Computed values

AlN (Fm-3m), -0.75% uniaxial strain along [001] | WC | computed E_g^dir 5.838 eV; vs measured: AlN (F-43m): smallest direct gap 5.93 eV (film, spectroscopic ellipsometry)
CdSnZn2O4 (P2/m, No. 10) | r2SCAN | lattice parameter a 5.523 angstrom | b-axis lattice constant 3.238 angstrom | lattice parameter c 5.728 angstrom | density 7.276 g/cm3 | avg. NN distance r_NN 2.188 angstrom | β (conventional cell) 108.4 deg
CuGeBiSe (R3m, No. 160) | r2SCAN | density 6.834 g/cm3 | avg. NN distance r_NN 2.495 angstrom | lattice parameter a 4.178 angstrom | lattice parameter c 20.45 angstrom | average nearest-neighbor distance at the 4-coordinate Bi site 2.741 angstrom
NdBiSbO4Cl (I4/mmm, No. 139) | PBEsol | E_f -2.08 eV atom⁻¹